First-principles data

When Al₄Sc₃Ce (R3̄m) is calculated with r2SCAN, the density is 3.83 g/cm³, the cohesive energy is 4.21 eV/atom and the states at Fermi level is 0.35 per eV per atom.
When rock-salt TmS is calculated with PBE, the volume is 20 Å³ per atom.
When FeMoO₅P (Pnma) is calculated with r²SCAN+U, the spin polarisation of a current along its best direction is 0.0 %, the largest altermagnetic splitting is 0.00 eV, the mean altermagnetic splitting is 0.000 eV and the lead of the best altermagnetic order over the best other is -16.4 meV per magnetic atom.
We ran HSE06 on LiHSO4 (P1) and found that its calculated band gap is 7.9 eV.
When Nb₂CaSrO₆ (R3) is calculated with PBEsol (remark: the magnetic order is undecided), the largest atomic moment is 0.48 μB, the magnetisation is 0.17 T, the size of the spin polarisation at Fermi level is 96 % and the lead of parallel spins over the best other order is 1 meV per magnetic atom.
When CsBF₄ (P6₃mc) is calculated with HSE06, the formation energy is -3.2 eV per atom. In the lab, CsBF4 (Pnma) shows a formation enthalpy of -1888 kJ/mol (298.15 K, National Bureau of Standards critical evaluation of thermochemical measurements).
When CdNaP (P6₃/mmc) is calculated with r2SCAN, the formation energy is -0.4 eV per atom.
We ran r2SCAN on CuSi₄P₃ (Pmm2) and found that its volume is 18 Å³ per atom.